{"formula": "Ba2CoPtN", "sg": "P4/mmm", "case": "at 2 GPa", "xc": "DFT-HSE06", "volume [Å³ per atom]": 22.6}
{"formula": "B2O9S2", "sg": "C2, no. 5", "case": "pressurized to 6 GPa", "xc": "HSE06+D3", "volume [Å³ per atom]": 9.5}
{"formula": "Nb6W", "sg": "I4/mmm, no. 139", "xc": "GFN1-xTB (tight binding)", "volume [Å³ per atom]": 18.4}
{"formula": "thortveitite-type Mn2O7V2", "case": "(001)-plane biaxial strain: -2.4%", "xc": "PET-OMat-S (machine-learned potential)", "volume [Å³ per atom]": 13.1, "measured": "unstrained Mn2O7V2 (C2/m): volume 12.85 Å³/atom (diffraction)"}
{"formula": "ZnIn2GeO6", "sg": "R3", "xc": "DFT-PBEsol", "volume [Å³ per atom]": 11.2}
{"formula": "C5Hf2Nb2W", "sg": "R3m, no. 160", "case": "(0001)-plane biaxial strain: +1.6%", "xc": "MACE-MPA-0 (machine-learned potential)", "volume [Å³ per atom]": 11.8}
{"formula": "Ti4AlC2O", "sg": "P-6m2", "xc": "MACE-MPA-0 (machine-learned potential)", "volume [Å³ per atom]": 11.9}
{"formula": "Co4TaTi5", "sg": "P4/mmm, no. 123", "xc": "DFT-r2SCAN", "remark": "doubtful: the cells may be in different spin or electronic states, so their differences needn't come from the stated change", "volume [Å³ per atom]": 13.8}
{"formula": "Au4GaNi", "sg": "Cmmm, no. 65", "xc": "r2SCAN+rVV10", "volume [Å³ per atom]": 15.6}
{"formula": "Mo2O6TiV", "sg": "R3, no. 146", "xc": "DFT-PBEsol", "remark": "doubtful", "volume [Å³ per atom]": 10.2}
{"formula": "CLi2N2", "sg": "I4/mmm, no. 139", "xc": "optB88-vdW", "volume [Å³ per atom]": 11.8, "measured": "volume 11.78 Å³/atom (diffraction)"}
{"formula": "MgN2Ti", "sg": "I-42d, no. 122", "xc": "DFT-r2SCAN", "volume [Å³ per atom]": 12.5}
{"formula": "Ba3OS4Si", "sg": "R3m, no. 160", "case": "pressurized to 1.5 GPa", "xc": "DFT-HSE06", "volume [Å³ per atom]": 27.1}
{"formula": "Mn4Sb3Sn", "sg": "P-6m2, no. 187", "case": "parallel spin alignment", "xc": "DFT (LDA)", "volume [Å³ per atom]": 17.7}
{"formula": "Ag2F2SeSr2Te", "sg": "Cmm2, no. 35", "xc": "DFT-r2SCAN", "volume [Å³ per atom]": 21.5}
{"formula": "CaOsF6", "sg": "R-3m", "xc": "DFT-HSE06", "volume [Å³ per atom]": 12.8}
{"formula": "GaHf4N2Zn", "sg": "P-6m2, no. 187", "case": "[11-20] axis strained uniaxially by +1%", "xc": "DFT-PBEsol", "volume [Å³ per atom]": 15.2}
{"formula": "CrCuGa2Ir2Zr2", "sg": "P-4m2, no. 115", "xc": "DFT-PBEsol", "volume [Å³ per atom]": 15.2}
{"formula": "Co7Mo3NbW2", "sg": "R3m, no. 160", "xc": "DFT-r2SCAN", "volume [Å³ per atom]": 13.0}
{"formula": "FeIr9Cu2", "sg": "P4/mmm", "xc": "PET-OMat-S (machine-learned potential)", "volume [Å³ per atom]": 13.9}
{"formula": "CdMgO6Sn4", "sg": "Pm, no. 6", "case": "(001)-plane biaxial strain: -1%", "xc": "MACE-MPA-0+D3(BJ) (machine-learned potential)", "volume [Å³ per atom]": 17.2}
{"formula": "Ti5Co6Ni", "sg": "Immm", "case": "at 1.5 GPa", "xc": "PET-MAD-S 1.6 (machine-learned potential)", "volume [Å³ per atom]": 12.2}
{"formula": "AlW5", "sg": "C2/m, no. 12", "xc": "HSE12s", "volume [Å³ per atom]": 15.6}
{"formula": "Ag6Co2Ti3Zr5", "sg": "I4mm, no. 107", "case": "pressurized to 5 GPa", "xc": "DFT-PBEsol", "volume [Å³ per atom]": 16.5}